Simulation summary

| formula | symmetry | system | experiment | functional | remark | calculated band gap [eV] |
|---|---|---|---|---|---|---|
| LiBiCl4 | C2/m | sheet, 2 layers | - | PBE0@PBE | - | 4.5 |
| zinc-blende CdTe | F-43m | (110) surface, 14.0 Å film | bulk CdTe (F-43m): band gap 1.45 eV (bulk) | DFT-PBE | - | 1.2 |
| trigonal B2NP | P3m1 | - | - | HSE06@PBE | - | 1.1 |
| orthorhombic ordered Hf0.5Zr0.5O2 | P212121 | - | - | PBE0@PBE | - | 6.4 |
| orthorhombic ordered Mg0.8Cd0.2O | Immm | - | - | SCAN | - | 2.8 |
| β-LiGaO2 (010) surface | - | film 9.6 angstroms in thickness | bulk LiGaO2 (Pna21): band gap 5.6 eV (powder, optical band gap) | HSE06@PBE | - | 4.5 |
| rhombohedral Bi2Te3 | R-3m | two-dimensional (2D) nanosheet, number of layers: 2 | Bi2Te3 (rhombohedral tetradymite, R-3m): band gap 0.14 eV (film, 10 layers, 300 K, ARPES) | DFT (LDA) | - | 0.5 |
| 2H-AgCoO2 | P63/mmc | - | - | DFT-r2SCAN | - | 1.1 |
| triclinic YTaBr7Cl | P1 | - | - | PBE+D3(BJ) | - | 1.5 |
| Al2PAs | P3m1 | (11-20) surface, 7.9 Å film | - | DFT-PBE | - | 1.8 |
| SrGaGe | P-6m2 | - | - | PBEsol+D3(BJ) | - | 0.0 |
| monoclinic In2GaSb3 | Cc | - | - | DFT-r2SCAN | doubtful: the gap is so narrow that the bands may be crossed or inverted | 0.1 |